| crystal | space group | case | functional | remark | result | measured |
|---|---|---|---|---|---|---|
| TiSeTe | - | 2D slab | PBE | - | average nearest-neighbor distance 2.658 Å; distance between the outermost atomic planes 3.608 Å; a-axis lattice constant 3.607 Å; lattice parameter b 6.263 Å; mean distance between the titanium site and the 6 closest atoms 2.697 Å | - |
| KSbO3 (potassium metaantimonate) | R-3 | - | PBEsol | - | D_calc 4.483 g cm⁻³; average nearest-neighbor distance 2.125 Å; a-axis lattice constant 5.419 Å; unit-cell parameter c 18.25 Å; mean distance between the potassium site and the 6 closest atoms 2.728 Å | a = 5.361, c = 18.211 Å (diffraction) |
| tetragonal hafnium dioxide | - | - | RPBE | - | computed electronic band gap 4.6 eV | HfO2 (monoclinic, P21/c): band gap 5.7 eV |
| rutile stannic oxide | - | Pnnm starting model | PBE | doubtful: it includes the strain energy of another functional's geometry | ΔE relative to the rutile structure -0.01 meV/atom | - |